DFT results

Task: estimate the DFT-LDA result for a (110) film of CuInAl (about 9 Å thick, with Ga for the outermost In).
Answer: work function 4.43 eV

Task: estimate the GGA-PBEsol result for the (1 0 0) surface of RuPdNiSi6 (I4mm) (film thickness 5.9 Å).
Answer: work function 4.85 eV

Q: What does GGA-PBEsol give for the (100) surface of HfCoNiSi2 (I-4m2) (5.5 Å film)?
A: The work function is 4.66 eV.

Q: What does GGA-PBE give for the (110) surface of zinc-blende SnC (F-43m) (3.6 Å film, hydrogen-capped)?
A: The electron affinity is 2.14 eV.

Task: estimate the RPBE result for the (001) surface of Na2S (Pnma) (8.3 Å film).
Answer: ionization potential 3.68 eV

Q: What does GGA-PBE give for SrPbZrHfO6 (I-4) (remark: doubtful: it includes the strain energy of another functional's geometry)?
A: The formation energy is -2.95 eV per atom.

Q: What does GGA-PBE give for Ga4Al3InN8 (R-3m)?
A: The mean electron effective mass is 0.30 electron masses.

Q: What does GGA-PBE give for the (0 0 1) surface of rock-salt TiC (film thickness 10.8 Å)?
A: The work function is 4.58 eV.
When the (001) surface of TiC (Fm-3m) is measured, the work function is 3.8 eV ((001) face, experiment quoted from Oshima et al.).

Task: estimate the PBEsol+D3(BJ) result for a sheet of rhombohedral Bi2Te3 (R-3m) (1 layer).
Answer: ionization potential 5.41 eV
Experimentally, Bi2Te3 (R-3m) has an ionisation energy of 5.3 eV (photoemission threshold).

Q: What does rSCAN give for the (1 1 0) surface of LiAg2Ge (Fm-3m) (film thickness 11.4 Å)?
A: The work function is 4.36 eV.

Q: What does GGA-PBE give for the (10-10) surface of Fe2Si (P-3m1) (film thickness 6.8 Å)?
A: The work function is 4.61 eV.

Task: estimate the HSE06@PBE result for SnHfO4 (Cmmm).
Answer: computed widest gap near the Fermi level 4.179 eV and computed gap between filled and empty levels 4.179 eV

Task: estimate the r2SCAN meta-GGA result for a 2D sheet of ZrSnSe2Te2 (Pm) (1-layer-thick film).
Answer: density of states within about 0.2 eV of the Fermi level 0.244 states/eV per atom

Task: estimate the PBE+D3(BJ) result for a 2D sheet of ZnPS3 (C2/m) (1-layer-thick film).
Answer: computed smallest direct gap 2.567 eV

Q: What does r2SCAN meta-GGA give for the (1 1 0) surface of D03 Fe3Si (film thickness 7.9 Å) (remark: doubtful: it includes the strain energy of another functional's geometry)?
A: The surface energy is 2.16 J/m².

Task: estimate the r2SCAN+rVV10 result for YCl (R-3m) (remark: doubtful: it includes the strain energy of another functional's geometry).
Answer: formation energy -1.75 eV per atom